Ti2Ir4Ni2B (I4/mmm) was studied in r²SCAN, where its volume equals 12.9 Å³/atom. Within MACE-MPA-0 (machine-learned potential), GeSi<sub>5</sub> (Fmm2, no. 42) is found to have a volume of 21.9 Å³/atom. When C4Cl4S3 (P-1) is measured, the volume is 21.18 Å³/atom (180 K, diffraction). C<sub>4</sub>Cl<sub>4</sub>S<sub>3</sub> (P-1, no. 2) was studied in rVV10, where its volume equals 20.3 Å³/atom. Experimentally, IrLaSi (P213) at ambient pressure has a volume of 21.47 Å³/atom (diffraction). Within GGA-PBEsol, IrLaSi (P2<sub>1</sub>3, no. 198) (under 2 GPa) is found to have a volume of 21.1 Å³/atom. In experiments on unstrained As4S3 (Pnma), the volume is 26.28 Å³/atom (diffraction). dimorphite (As<sub>4</sub>S<sub>3</sub>) (Pnma, no. 62) (-0.5% (001) biaxial strain) was studied in HSE06+D3, where its volume equals 28.8 Å³/atom. Ag<sub>3</sub>Co<sub>3</sub>W<sub>2</sub> (Amm2, no. 38) (under 2.5 GPa) was studied in EAM (force field), where its volume equals 14.4 Å³/atom. Within EAM (force field), Ni<sub>3</sub>Co<sub>7</sub>Fe<sub>2</sub> (Cm, no. 8) is found to have a volume of 11.1 Å³/atom. Measurements on C4H10Cl2N6O4Zn (P21/c) find a volume of 10.23 Å³/atom (diffraction). C<sub>4</sub>H<sub>10</sub>Cl<sub>2</sub>N<sub>6</sub>O<sub>4</sub>Zn (P2<sub>1</sub>/c, no. 14) was studied in GGA-PBEsol, where its volume equals 10.5 Å³/atom. In the lab, unstrained Nb2O5 (C2/m) shows a volume of 14.64 Å³/atom (diffraction). R-Nb<sub>2</sub>O<sub>5</sub> (C2/m, no. 12) (+2.4% [001] uniaxial strain) was studied in HSE, where its volume equals 14.1 Å³/atom. Within r²SCAN, Mg2Cr2O7 (C2/m) (spins parallel) (remark: doubtful: the cell isn't fully relaxed) is found to have a volume of 11.8 Å³/atom. Xe (P6<sub>3</sub>/mmc, no. 194) (-2.4% (0001) biaxial strain) was studied in r2SCAN+D3(BJ), where its volume equals 58.9 Å³/atom. Cs2NaVClF5 (I4mm) was studied in r²SCAN, where its volume equals 19.0 Å³/atom. Zr<sub>5</sub>Sc (Cm, no. 8) was studied in r²SCAN, where its volume equals 23.6 Å³/atom. Within LDA, SnPb<sub>3</sub>Se<sub>3</sub>Te (Amm2, no. 38) (-2% (001) biaxial strain) is found to have a volume of 27.4 Å³/atom. TiHf<sub>2</sub>Te<sub>6</sub> (C2/m, no. 12) was studied in rev-vdW-DF2, where its volume equals 28.8 Å³/atom. Experimentally, unstrained SnO2 (P42/mnm) has a volume of 11.97 Å³/atom (diffraction). rutile SnO2 (P42/mnm) (+0.8% uniaxial strain along [110]) was studied in rVV10, where its volume equals 12.8 Å³/atom.